DFT results

GGA-PBEsol predicts that Bi3Sb2Te5 (R-3m) (at 4.5 GPa) has a mean atomic volume of 28.6 Å³ per atom. PET-MAD-S 1.6 (machine-learned potential) gives L10 ZnNi (P4/mmm) (+3% biaxial strain in the (001) plane) a mean atomic volume of 11.6 Å³ per atom. When unstrained ZnNi (P4/mmm) is measured, the volume is 12.19 Å³/atom (diffraction). r²SCAN gives ordered Hf0.5Zr0.5N (P3m1) a mean atomic volume of 11.8 Å³ per atom. PBE+D3(BJ) gives Bi2Te3 (R-3m) a mean atomic volume of 33.6 Å³ per atom. Measurements on Bi2Te3 (R-3m) find a volume of 33.95 Å³/atom (diffraction).